Q: What does r2SCANh give for In3GaP4 (Amm2)?
A: The computed smallest direct gap is 1.494 eV.
When In0.75Ga0.25P (P63mc) is measured, the band gap is 1.6 eV (nanostructure, 10 K, photoluminescence assigned to band-to-band emission).

Task: estimate the DFT-r2SCAN result for Ta4MoW5 (P4/mmm).
Answer: lowest optical phonon at the zone centre (negative if imaginary) 47.27 cm⁻¹